First-principles data

monoclinic Cu₂Al₂TeSe₃ in No. 5 by HSE06 => computed band gap 2.09 eV
triclinic CaSi₂O₅ by a hybrid's calculation of manganese's light (HSE06 ΔSCF on r2SCAN+U's structure, scaled to measurement) => energy of Mn²⁺'s emission 2.303 eV
GaAlAsP in R3m by r2SCANh => magnetic moment 0.00 μB per atom
rhombohedral hafnium nitride Hf₅N₄ in No. 166, (10-110) surface plane by RPBE => adsorption energy of H by RPBE -0.684 eV
double perovskite NaBa₂IO₆ by r2SCAN+rVV10 => formation energy -2.11 eV per atom
orthorhombic SrGe₂O₅ in No. 64 by r2SCAN => formation energy -2.24 eV per atom
beta-AgVO₃ in No. 8 by r2SCAN => shear modulus 18 GPa, Young's modulus 50 GPa
α-Nb₂C in No. 62, (201) surface plane by r2SCAN+rVV10 => surface energy 3.19 J/m²
tetragonal Tl₂ZnGeTe₄ in No. 121, neutral Te monovacancy by r2SCAN+rVV10 => change of the net moment by a vacancy 0.00 μB
Ba7YCu16O16 in I-42m by r2SCANh => volume 16.0 Å³ per atom
trigonal Pb₃SiO₈ in No. 154 by HSE06 => computed least direct gap 0.19 eV
triclinic calcium nickel molybdenum oxide Ca₇NiMo₈O₃₂ in No. 1 by r2SCANh => computed band gap 4.05 eV